Calculated properties

| Compound | Space group | Case | Theory | Remark | Atomic volume [Å3/atom] | experiment |
|---|---|---|---|---|---|---|
| rhombohedral As3Ga3In2Sb2 | R3m, rhombohedral | uniaxially strained by +0.75% along [0001] | r²SCAN | - | 28 | - |
| hexagonal niobium disulphide | P-6m2, hexagonal | external pressure of 3 GPa | rev-vdW-DF2 | - | 19 | - |
| Pb3Sn3S2Te4 | P4mm | - | PET-OMat-S (machine-learned potential) | - | 32 | - |
| TiAl2 | I41/amd | +0.75% biaxial strain in the (001) plane | r²SCAN | - | 16 | unstrained TiAl2 (Cmmm): volume 16.09 Å³/atom (diffraction) |
| rock-salt CdTe | Fm-3m | -0.8% uniaxial strain along [001] | GGA-PBEsol | - | 27 | unstrained CdTe (F-43m): volume 34.01 Å³/atom (diffraction) |
| orthorhombic As3Ga5In3Sb5 | Pmm2, orthorhombic | (100) biaxial strain, ε = +1% | vdW-DF2 | - | 33 | - |
| tetragonal GaTi3 | I4/mmm, tetragonal | (001) biaxial strain, ε = +1% | r²SCAN | - | 16 | unstrained GaTi3 (P63/mmc): volume 16.54 Å³/atom (diffraction) |
| trigonal Hg2SeTe3Zn2 | P3m1, trigonal | - | SevenNet-0+D3(BJ) (machine-learned potential) | - | 30 | - |
| orthorhombic B2Ir3 | Imma, orthorhombic | uniaxially strained by -1% along [001] | GGA-PBEsol | - | 12 | - |
| SiO2 | Cc | - | GGA-PBEsol | - | 15 | volume 14.65 Å³/atom (diffraction) |
| Ta6NbWC4N4 | Fmm2 | +1% uniaxial strain along [010] | PET-OMat-S (machine-learned potential) | - | 11 | - |
| tetragonal As3BiGaIn3 | P4/mmm, tetragonal | - | BEEF-vdW | - | 26 | - |
| orthorhombic AgAu3Cr2Ni2 | Fmmm, orthorhombic | - | BEEF-vdW | - | 16 | - |
| monoclinic Ba2GeSe4 | P21/m, monoclinic | - | r²SCAN | - | 32 | volume 30.72 Å³/atom (diffraction) |
| cubic IrNi7 | Fm-3m, cubic | uniaxially strained by +1.5% along [001] | MACE-MPA-0 (machine-learned potential) | - | 12 | - |
| orthorhombic Ge4NbTa2Ti3 | Amm2, orthorhombic | (001) biaxial strain, ε = -1% | PET-MAD-S 1.6 (machine-learned potential) | - | 16 | - |
| RaCr2Bi2 | I4/mmm | -1% biaxial strain in the (110) plane | GGA-PBEsol | - | 28 | - |
| rhombohedral AuLi3S2 | R32, rhombohedral | - | GGA-PBEsol | doubtful | 22 | AuLi3S2 (Ibam): volume 17.04 Å³/atom (153 K, diffraction) |
| Ti2CoCuAl4 | R-3m | +1% biaxial strain in the (11-20) plane | r²SCAN | - | 14 | - |
| cubic cadmium(II) oxide | Fm-3m, cubic | (001) biaxial strain, ε = -0.8% | GGA-PBEsol | - | 13 | unstrained CdO (Fm-3m): volume 12.94 Å³/atom (diffraction) |
| C4H6Cl10Si4 | P-1 | - | HSE06+D3(BJ) | - | 19 | volume 18.94 Å³/atom (293 K, diffraction) |
| tetragonal CoHf4P | P4/mcc, tetragonal | - | GGA-PBEsol | - | 17 | - |
| C7H8N4Te | P21 | - | r2SCAN+D3(BJ) | - | 11 | - |
| Ba5Mn5O13 | P4/m | - | r²SCAN | - | 14 | - |
| Cs2TaOI5 | I4mm | - | r²SCAN | - | 44 | - |
| tetragonal In2Ti3Zn | P4/mmm, tetragonal | - | SG4 | - | 17 | - |
| rhombohedral As4C5 | R3c, rhombohedral | external pressure of 6 GPa | LDA | - | 12 | - |
| tetragonal In2Mg | I4/mmm, tetragonal | - | r²SCAN | - | 24 | - |
| orthorhombic AlB4Mn3 | Pmmm, orthorhombic | (001) biaxial strain, ε = -2% | GGA-PBEsol | - | 8 | - |
| tetragonal AgK5O2Se | P4/mmm, tetragonal | uniaxially strained by -2% along [001] | GGA-PBEsol | - | 28 | - |
| monoclinic SRO | P21/m, monoclinic | - | HSE | - | 12 | SrRuO3 (Pnma): volume 12.08 Å³/atom (diffraction) |
| Pt8Ag | I4/mmm | - | GGA-PBEsol | - | 15 | - |